Q: What does GGA-PBE give for SrAl2S4 in Cccm?
A: The average volume per atom is 24.1 Å³ per atom.

Q: What does SevenNet-l3i5 (machine-learned potential) give for ZnCdIn4O8 in F-43m?
A: The average volume per atom is 13.9 Å³ per atom.

Q: What does vdW-DF-C09 give for ordered Al0.5In0.5N in P-4m2?
A: The average volume per atom is 13.0 Å³ per atom.

Q: What does GGA-PBEsol give for PtCoSi4 in R-3m?
A: The average volume per atom is 14.1 Å³ per atom.

Q: What does GGA-PBEsol give for SnSi2O6 in C222?
A: The average volume per atom is 16.3 Å³ per atom.

Task: estimate the r2SCAN meta-GGA result for high-temperature clinoenstatite (magnesium metasilicate).
Answer: average volume per atom 10.7 Å³ per atom
In experiments on MgSiO3 (Pbca), the volume is 10.43 Å³/atom (diffraction).

Q: What does SevenNet-l3i5+D3(BJ) (machine-learned potential) give for LiBaTeF in P4/nmm?
A: The average volume per atom is 24.1 Å³ per atom.

Q: What does WC give for Y2Mg8CaBa in P3m1?
A: The average volume per atom is 27.2 Å³ per atom.